DFT results

Calculations on gamma2-Mn5Al8 with r2SCAN yield a density of 4.33 g/cm³, an energy above competing phases of 107 meV/atom, a cohesive energy of 3.63 eV/atom and a states at Fermi level of 0.41 per eV per atom.
With r2SCAN+rVV10, we obtain for ScIn3S6 [P3m1] a formation energy of -1.12 eV/atom.
With r2SCAN, we obtain for Mo3N2H [P63/mmc] a bulk modulus of 345 GPa.
Calculations on BiSc3O6 [Ia-3] with r2SCAN+rVV10 yield a density of 5.61 g/cm³, an energy above competing phases of 91 meV/atom and a cohesive energy of 6.41 eV/atom.
Calculations on MgMn3O4 [P63mc] with r2SCAN+U yield a magnetisation with spins free to turn of 0.00 T and a net moment per magnetic atom with spins free to turn of 0.00 μB.
With r2SCAN, we obtain for Ca2SnSiTe6 [P-1] a formation energy of -0.81 eV/atom.
Calculations on BP3O6N2 [C2] with r2SCAN+rVV10 yield a calculated band gap of 6.43 eV.
Calculations on Zr2PtSb4 [P21/m] with r2SCAN+rVV10 yield a volume of 22.9 Å³/atom.
With r2SCAN+U, we obtain for mullite-type Bi2Fe4O9 a bulk modulus of 89 GPa. When it is measured, the bulk modulus is 74 GPa (X-ray diffraction in a diamond anvil cell).
Calculations on cementite-type tricobalt carbide with r2SCAN yield a bulk modulus of 248 GPa. When it is measured, the bulk modulus is 237 GPa (synchrotron XRD in a diamond anvil cell).
Calculations on LiBe4N3 [P21] with r2SCAN yield a density of 2.38 g/cm³, an energy above competing phases of 2 meV/atom and a cohesive energy of 5.03 eV/atom.
With r2SCAN, we obtain for CaLu2(NO3)8(112) [I-4] a surface energy of 0.13 J/m2.